| compound | symmetry | system | experiment | theory | remark | result |
|---|---|---|---|---|---|---|
| barium titanium palladium arsenide BaTi2PdAs4 | Pmmn | - | - | DFT-r2SCAN | - | mean atomic volume 22 A^3/atom |
| CdNa3OF3 | P4/mmm | - | - | an optimally tuned hybrid with spin-orbit coupling | - | computed bandgap energy 3.3 eV |
| double perovskite FeCa2SbO6 | - | - | - | r2SCAN+U | - | net spin moment 0.0 μB per atom |
| SnIrNiMnV4 | R-3m | - | - | DFT-r2SCAN | the magnetic order is undecided | largest atom-resolved magnetic moment 2.75 μB; spontaneous magnetization 0.01 T; magnitude of the spin polarization at the Fermi level 36 % |
| barium lanthanum niobium arsenide Ba2La2NbAs5 | P2_1/m | - | - | DFT-r2SCAN | - | ρ 5.58 g/cm³; energy relative to the most stable decomposition products 70 meV/atom; cohesive energy (E_coh) 4.62 eV atom⁻¹; DOS at the Fermi level 0.05 per eV per atom |
| Zr3Cu5 intermetallic | C2 | spin polarisation off | - | DFT-r2SCAN | - | mean atomic volume 16 A^3/atom |
| LaSc2Ge3 | P-1 | - | - | DFT-r2SCAN | - | ρ 5.58 g/cm³; energy relative to the most stable decomposition products 73 meV/atom; cohesive energy (E_coh) 4.79 eV atom⁻¹; DOS at the Fermi level 0.51 per eV per atom |
| barium zinc oxide BaZn4O5 | Pca2_1 | - | - | DFT-r2SCAN | - | mean atomic volume 14 A^3/atom |
| NdAlBi2 intermetallic | Pm | - | - | r2SCAN+rVV10 | 4f moments left out | net spin moment 0.0 μB per atom |
| Tm2GeTe4 | Fd-3m | - | - | r2SCAN+rVV10 | - | formation energy -1.1 eV atom⁻¹ |
| FeAsTe | Pbca | (001)-oriented surface, spin polarisation off | - | DFT-r2SCAN | - | surface energy 0.8 J/m2 |
| Sc3NbFe4Co2Be2 | Cm | - | - | BEEF-vdW | - | net spin moment 0.0 μB per atom |
| copper oxide Cu5O4 | P-1 | - | - | DFT-HSE06 | - | mean atomic volume 11 A^3/atom |
| barium iron indium oxide BaFeInO4 | P2_1 | - | - | r2SCAN+U | - | largest atom-resolved magnetic moment 3.86 μB; spontaneous magnetization 0.00 T; energy gain of the FM state over the most stable alternative spin configuration -216 meV per magnetic atom |
| Fe2NiGa intermetallic | P4/nmm | - | Fe2NiGa (Fm-3m): volume 12.07 Å³/atom (diffraction) | DFT-r2SCAN | - | mean atomic volume 12 A^3/atom |
| Mg3SbP | P6_3cm | - | - | HSE06+D3 | - | computed smallest direct gap 2.46 eV; ρ 3.11 g/cm³ |
| luzonite Ga3AlAs4 | P-43m | - | Ga0.75Al0.25As (alloy, F-43m): band gap 1.81 eV (film, 300 K, direct, reflectivity) | DFT-HSE06 | - | computed bandgap energy 1.7 eV |
| HfPtCu intermetallic | Pnma | - | - | DFT-r2SCAN | - | ρ 15.00 g/cm³; energy relative to the most stable decomposition products 19 meV/atom; cohesive energy (E_coh) 6.12 eV atom⁻¹; DOS at the Fermi level 0.32 per eV per atom |
| Pt3P7 | R-3 | - | - | r2SCAN+rVV10 | - | formation energy -0.3 eV atom⁻¹ |
| Fe2GeO4 | Fd-3m | start: HSE06 | - | DFT (HSE06) | - | HSE06 starting-point band gap for G0W0 2.17 eV |
| Mn3As2 | Ibam | - | Mn3As2 (C2/m): saturation moment per atom 0.1938 μB (magnetometry) | r2SCAN+rVV10 | - | net spin moment 0.0 μB per atom |
| LaMoN3 | P31c | - | - | DD-RSH-CAM with spin-orbit coupling | - | computed bandgap energy 2.4 eV |
| ZrTaN3 | Pnma | (100) surface | - | DFT-r2SCAN | - | IP 5.6 eV |
| antimonselite (Sb2Se3) | - | - | formation enthalpy -127 kJ/mol (orthorhombic) | r2SCAN+rVV10 | - | formation energy -0.3 eV atom⁻¹ |